Benchmark for CeCu2Zn3 (P6/mmm)

Volume: calculated: r2SCAN 16.38 Å³/atom | measured: 16.45 Å³/atom (diffraction)